First-principles data

BiIr₂O₇ (Imm2) / r2SCAN+rVV10 (remark: the magnetic order is undecided) / magnetic moment: 0.1 Bohr magnetons per atom
K₂TiAs₂(130) surface (Ibam) / r2SCAN meta-GGA / surface energy σ: 0.3 J/m²
TiO₂ (P2₁/c) / HSE06 hybrid DFT / calculated band gap: 3.9 eV [measured: TiO2 (anatase, I41/amd): band gap = 3.25 eV]
TeSeO₄ (Ima2) / r2SCAN meta-GGA / calculated band gap: 3.4 eV
Mn₃FeAl₁₁ (P1), spin polarization neglected / r2SCAN meta-GGA / formation energy: -0.2 eV per atom
Hf₂SnO₅ (Pca2₁) / r2SCAN+rVV10 / volume: 13 Å3/atom
Al₃O₄ (C2/c) / r2SCAN+rVV10 / formation energy: -3.1 eV per atom
ZnNiSb2O5 (P-1) / r2SCAN+U+rVV10 / ρ: 5.58 g/cm^3 / E_hull (compound itself excluded from the hull): 78 meV/atom
MgAlGeN3 (P21) / r2SCAN meta-GGA / ρ: 4.08 g/cm^3 / atomization energy per atom: 4.95 eV per atom
Ba₂MoSnAs₄ (P1̄) / r2SCAN meta-GGA / calculated band gap: 0.0 eV
Fe3GeTe2 (P63/mmc) / r2SCAN+rVV10 / site magnetic moment (max.): 2.77 Bohr magnetons / spontaneous magnetization: 0.69 T / absolute spin polarisation at the Fermi level: 36 % / energy advantage of parallel spin alignment over the best alternative arrangement: 6 meV per magnetic atom [measured: ordered moment = 1.625 μB (for Fe, saturation moment per Fe at 0 K), saturation moment per atom = 0.7391 μB (2 K, vibrating-sample magnetometry)]
Rb3Ag4F12 (Im-3m) / r2SCAN meta-GGA / volume: 17 Å3/atom